Task: estimate the GGA-PBEsol result for Ti₄Co₇Ni in P2/m (remark: without LO-TO splitting).
Answer: maximum zone-center phonon frequency (no LO-TO splitting) 398 cm-1

In experiments on unstrained CaV2O6 (C2/m), the highest zone-centre phonon is 958 cm⁻¹ (powder, Raman spectroscopy).
Task: estimate the r2SCAN meta-GGA result for CaV2O6 in C2/m (-0.5% uniaxial strain along [001]) (remark: without LO-TO splitting).
Answer: maximum zone-center phonon frequency (no LO-TO splitting) 1002 cm-1

Measurements on unstrained GaN (F-43m) find a highest zone-centre phonon of 552 cm⁻¹.
Q: What does r2SCAN meta-GGA give for rock-salt GaN (-2% biaxial strain in the (111) plane) (remark: without LO-TO splitting)?
A: The maximum zone-center phonon frequency (no LO-TO splitting) is 300 cm-1.

Q: What does GGA-PBEsol give for NiCuPb₂ in P3̄m1 (remark: without LO-TO splitting)?
A: The maximum zone-center phonon frequency (no LO-TO splitting) is 203 cm-1.